- Al8P2As4BiSb (I-42m): HSE06 calculated Eg 1.4 eV
- Ti2GaC (R3m), +1% uniaxial strain along [1-100]: PBEsol density of states N(E) averaged over approximately EF ± 0.2 eV 0.324 states/eV per atom, Fermi velocity averaged over the Fermi surface 4.392 10⁵ m/s, strain energy 1.221 meV atom⁻¹, uniaxial stress (tension positive) 2.872 GPa
- Mg₂Ge₂S₃Se (C2/m): PBEsol D_calc 4.023 g/cm^3, mean distance to the closest neighbouring atom 2.654 Å, a 6.539 Å, cell length b 3.776 Å, cell length c 12.53 Å, conventional unit cell angle β 100.0 °
- AlNiMnNb (F4̄3m), with the lattice vectors of NbMnIrAl: r²SCAN bulk modulus K 109 GPa
- GaZnF₅ (Immm), uniaxial strain ∥ [100]: +3%, transverse dimensions constant: HSE06 mean distance to the closest neighbouring atom 1.892 Å, shortest F nearest-neighbour distance 1.887 Å, longest center-to-vertex distance in the F coordination polyhedron 1.912 Å
- PdK₂H₃Cl (Amm2): PBEsol (remark: doubtful: two programs disagree under PBEsol) RI at 193 nm 1.371
- Ga₂CdSiAs₄ (I4̄2m): PET-OMat-S+D3(BJ) (machine-learned potential) atomic volume 23 Å³ per atom
- BiSnCa₂O₆ (R3): MS2 density of states N(E) averaged over approximately EF ± 0.2 eV 0.243 states/eV per atom
- In2Ga2ZnCuO8 (Pm), +1% uniaxial strain along [010]: HSE06 calculated Eg 1.9 eV
- VNbHfTe₆ (P3m1): MS-PBEl (remark: doubtful: it includes the strain energy of another functional's geometry) heat of formation -0.5 eV per atom
- W₂LaSiGeC (P4mm): PBEsol elastic modulus C33 293.6 GPa, elastic modulus C44 93.99 GPa, VRH Poisson's ratio 0.243, longitudinal sound speed in the polycrystalline material 5.676 km s⁻¹, polycrystalline shear wave velocity 3.307 km s⁻¹, ΘD (elastic) 430.5 K
- beta-Pt₃Nb, (010) in-plane biaxial strain of -3.6%: r²SCAN atomic volume 15 Å³ per atom [expt.: unstrained Pt3Nb (P21/m): volume = 15.35 Å³/atom (diffraction)]
- PbMgSe₂ (I4̄2d): r²SCAN heat of formation -0.9 eV per atom
- Ta3Ru4Cu (Pmmm), -1% uniaxial strain along [001]: r²SCAN a 3.250 Å, cell length b 4.320 Å, cell length c 8.560 Å, D_calc 13.96 g/cm^3, mean distance to the closest neighbouring atom 2.625 Å, shortest Ta nearest-neighbour distance 2.547 Å
- ordered La₃In₀.₅Ga₀.₅ (P6̄m2), at 2 GPa: PBEsol density of states N(E) averaged over approximately EF ± 0.2 eV 1.181 states/eV per atom
- Cd6S2SeTe3 (P3m1), +2% uniaxial strain along [0001], other dimensions held: HSE06 calculated Eg 0.9 eV
- TaPtBr₆ (C2/m): rev-vdW-DF2 heat of formation -0.8 eV per atom
- Ti2FeCoNi2GaAl (Pmm2): PBEsol net magnetic moment μ 0.1 Bohr magnetons per atom
- LiNbFeSn (F-43m), +1% biaxial strain in the (001) plane: optB86b-vdW atomic volume 15 Å³ per atom
- CdBa₃O₄ (Cmmm), with the lattice vectors of Ba₃SrO₄: MGGAC (remark: doubtful) hole effective mass (harmonic mean over directions) 1.063 m₀
- Co₂Ta (Fd3̄m), at 3 GPa: HSE06 calculated Eg 0.0 eV
- Ga₄NiCo₂Y (R3̄m): PBEsol (remark: without LO-TO splitting) highest optical phonon frequency at Γ 253 cm^-1
- Pd₂PtAl₅ (I4/mmm), with the lattice vectors of Al₅PtNi₂: HSE06 bulk modulus K 228 GPa
- Zn₂CuCdSe₄ (I4̄2m): PET-OMat-S (machine-learned potential) (remark: without LO-TO splitting) highest optical phonon frequency at Γ 205 cm^-1